Computed values

| Formula | Space group | System | Method | Remark | Result | experiment |
|---|---|---|---|---|---|---|
| titanium chromium nitride Ti4CrN4 | I4/m | +3.6% biaxial strain in the (001) plane | mBEEF | - | near-Fermi-level density of states (DOS, window half-width ≈ 0.2 eV) 0.487 states/eV per atom; spin polarization near the Fermi level 10.05 %; highest spin moment of any atom 2.952 Bohr magnetons | - |
| MoSSe | Pm | - | rev-vdW-DF2 | doubtful | me* 0.62 m0 | - |
| LuFeNO | P4/mmm | - | HSE06 | doubtful | calculated E_gap 1.11 eV | - |
| LaAuAl intermetallic | C2/m | - | GGA-PBEsol | - | near-Fermi-level density of states (DOS, window half-width ≈ 0.2 eV) 0.586 states/eV per atom; VRH shear modulus G 20.31 GPa; isotropic Young's modulus in the Voigt–Reuss–Hill (VRH) scheme 54.25 GPa; polycrystalline Poisson's ratio ν (Hill average) 0.335; longitudinal sound velocity vl (polycrystalline) 3.150 km s⁻¹; S-wave velocity of the polycrystalline material 1.568 km s⁻¹ | - |
| copper vanadium oxide CuV2O6 | P-1 | +2% uniaxial strain along [001], other dimensions held | HSE06 | doubtful | me* 2.34 m0 | - |
| C8H6N2O2S4 | P-1 | at 6 GPa | r²SCAN+rVV10 | - | volume 9.8 Å³ per atom | C8H6N2O2S4 (P-1) at ambient pressure: volume = 12.81 Å³/atom (298 K, diffraction) |
| calcium copper germanide Ca2CuGe2 | C2/m | -0.5% uniaxial strain along [100] | r²SCAN | - | largest Ge–ligand distance in the first coordination shell 3.245 Å; mean lateral strain ε_lat 0.103 % | - |
| hafnium zirconium sulfide Hf3ZrS8 | C2/m | - | r²SCAN+D3(BJ) | - | calculated E_gap 1.20 eV | - |